Computed values

formula, space group, system, method, remark, result, experiment
Sn₂SSe₃, -, ultrathin sheet, PBE+SOC, doubtful, electron affinity 5.26 eV, -
tetragonal ScAlO₃, I4/mcm, -, PBE, without LO-TO splitting, maximum zone-center phonon frequency (no LO-TO splitting) 884 1/cm, -
tetragonal La₃Sc₃Tl₂C₂, P-4m2, +3% equibiaxial strain in (001), PET-OMat-S (machine-learned potential), -, strain energy per atom 15.03 meV/atom; mean in-plane stress σ∥ (positive = tensile) 3.253 GPa, -
Heusler Ni₂ZnGe, -, -, PBEsol, -, lattice parameter a 5.728 Å; density ρ 9.027 g/cm^3; average distance from each atom to its closest neighbor 2.480 Å; shortest Ge–neighbor distance in the first coordination shell 2.480 Å; largest Ge–ligand distance in the first coordination shell 2.480 Å, -
LaSc2S4I, P4/mmm, -3% uniaxial strain along [100], PET-OMAD-S (machine-learned potential), -, cell volume per atom 29.8 Å³ per atom, -
monoclinic Nb₃W₄, Cm, -, PBE, -, cell volume per atom 16.8 Å³ per atom, -
hexagonal BaAuAs, P6₃/mmc, -, PET-OMAD-S (machine-learned potential), -, formation enthalpy -0.91 eV per atom, -
orthorhombic Al₂GaP₃, Imm2, -, PBEsol, -, cell volume per atom 20.4 Å³ per atom, -
orthorhombic NiCuSi₂, Pmn2₁, -, rSCAN, -, average DOS within approximately ±0.2 eV of the Fermi level 0.378 states/eV per atom, -
cubic K₂S, Fm-3m, -, WC, -, lowest zone-center optical phonon frequency (negative if imaginary) 126.8 1/cm, -
cubic GeSiO₄, F-43m, -, r2SCAN, -, calculated electronic band gap 5.07 eV, -
hydrophilite (CaCl₂), -, -, PBE, -, cell volume per atom 29.2 Å³ per atom, volume 28.09 Å³/atom (diffraction)